At the PET-OMAD-S (machine-learned potential) level, rhombohedral Ga4CdP4S (space group #160) (remark: without LO-TO splitting) shows an ω_max(Γ) of 368 cm-1. According to MACE-MPA-0 (machine-learned potential), Y3Pt2Zn (space group P4/mmm) (remark: without LO-TO splitting) has an ω_max(Γ) of 154 cm-1. At the r²SCAN level, trigonal YLa2O3 (space group #164) (-2.4% biaxial strain parallel to (0001)) (remark: without LO-TO splitting) shows an ω_max(Γ) of 403 cm-1. At the r2SCAN+D3(BJ) level, orthorhombic AlInMgO4 (space group #74) (remark: without LO-TO splitting) shows an ω_max(Γ) of 677 cm-1. According to LDA+U, trigonal Zn2BeTe3 (space group #156) (remark: without LO-TO splitting) has an ω_max(Γ) of 476 cm-1. According to optB88-vdW, L12 Pt3Hf (remark: without LO-TO splitting) has an ω_max(Γ) of 161 cm-1. At the PBEsol level, orthorhombic In4NAs3 (space group #38) (remark: without LO-TO splitting) shows an ω_max(Γ) of 435 cm-1. At the HSE12s level, L12 Ni3Mn (space group #221) (+1.6% biaxial strain parallel to (001)) (remark: doubtful; without LO-TO splitting) shows an ω_max(Γ) of 272 cm-1. According to HSE12s, Sn3SiO8 (space group P-4m2) (at 2.5 GPa) (remark: without LO-TO splitting) has an ω_max(Γ) of 898 cm-1. According to r²SCAN, monoclinic LuO2 (space group #12) (remark: without LO-TO splitting) has an ω_max(Γ) of 914 cm-1. According to r²SCAN, orthorhombic AlGaMn4 (space group #65) (-2.4% biaxial strain parallel to (001)) (remark: without LO-TO splitting) has an ω_max(Γ) of 401 cm-1. According to r²SCAN, MgNb2Ti (space group P4/mmm) (on the lattice of MgZr2Ti) (remark: without LO-TO splitting) has an ω_max(Γ) of 245 cm-1. According to r²SCAN, rhombohedral IrRbS2 (space group #160) (remark: without LO-TO splitting) has an ω_max(Γ) of 347 cm-1. At the HSE06 level, monoclinic Pb4Mg2S3Se3 (space group #8) (remark: without LO-TO splitting) shows an ω_max(Γ) of 261 cm-1. According to PET-OMat-S+D3(BJ) (machine-learned potential), trigonal ZnHg2SnTe4 (space group #156) (remark: without LO-TO splitting) has an ω_max(Γ) of 168 cm-1. At the PET-OMAD-S (machine-learned potential) level, Hg2STe (space group I-42d) (remark: without LO-TO splitting) shows an ω_max(Γ) of 249 cm-1. At the HSE06 level, cubic IrVSi (space group #216) (remark: without LO-TO splitting) shows an ω_max(Γ) of 335 cm-1. According to EAM (force field), tetragonal CuAgZr4 (space group #123) (remark: doubtful: it relaxed to a cell whose proportions differ from the given one's by over 8%; without LO-TO splitting) has an ω_max(Γ) of 205 cm-1. At the PET-OMAD-S (machine-learned potential) level, Zr5TiN6 (space group P-3m1) (remark: without LO-TO splitting) shows an ω_max(Γ) of 538 cm-1. According to HSE06, tetragonal AlCu2Rh (space group #139) (remark: without LO-TO splitting) has an ω_max(Γ) of 279 cm-1. At the PBEsol level, hexagonal titanium monosulfide (TiS) (space group #187) (remark: without LO-TO splitting) shows an ω_max(Γ) of 388 cm-1. At the LDA level, orthorhombic Pt5Ru (space group #65) (remark: without LO-TO splitting) shows an ω_max(Γ) of 210 cm-1. According to HSE06, orthorhombic Sc3Se2S (space group #71) ([001] axis strained by +2%, remaining dimensions unchanged) (remark: without LO-TO splitting) has an ω_max(Γ) of 377 cm-1. At the SevenNet-l3i5 (machine-learned potential) level, PdAu3N (space group Pm-3m) (remark: without LO-TO splitting) shows an ω_max(Γ) of 462 cm-1. At the PBEsol level, MgCd2Sn2Te5 (space group I-4m2) (remark: without LO-TO splitting) shows an ω_max(Γ) of 260 cm-1. As measured, CaO (Fm-3m) at ambient pressure has a highest zone-centre phonon of 295 cm⁻¹ (infrared dielectric response). At the r²SCAN level, lime (calcium oxide) (at p = 8 GPa) (remark: without LO-TO splitting) shows an ω_max(Γ) of 327 cm-1. Measurements on unstrained CdIn2S4 (spinel, Fd-3m) find a highest zone-centre phonon of 366 cm⁻¹ (300 K, A1g, Raman). At the r²SCAN level, CdIn2S4 (space group I-42m) (on the lattice of CdIn2Se4) (remark: without LO-TO splitting) shows an ω_max(Γ) of 293 cm-1. According to r²SCAN, CuInGeS4 (space group I-4) (+2% biaxial strain in the (100) plane) (remark: without LO-TO splitting) has an ω_max(Γ) of 374 cm-1. According to PET-OMAD-S (machine-learned potential), rhombohedral BiCa2I (space group #166) (remark: without LO-TO splitting) has an ω_max(Γ) of 186 cm-1. According to MACE-MPA-0 (machine-learned potential), monoclinic SnCdCu2SeTe3 (space group #8) (remark: without LO-TO splitting) has an ω_max(Γ) of 186 cm-1. According to PBEsol, trigonal CoSrO6I (space group #149) (remark: without LO-TO splitting) has an ω_max(Γ) of 674 cm-1. At the PET-OMat-S (machine-learned potential) level, Hg6SSe5 (space group P3m1) (remark: without LO-TO splitting) shows an ω_max(Γ) of 228 cm-1.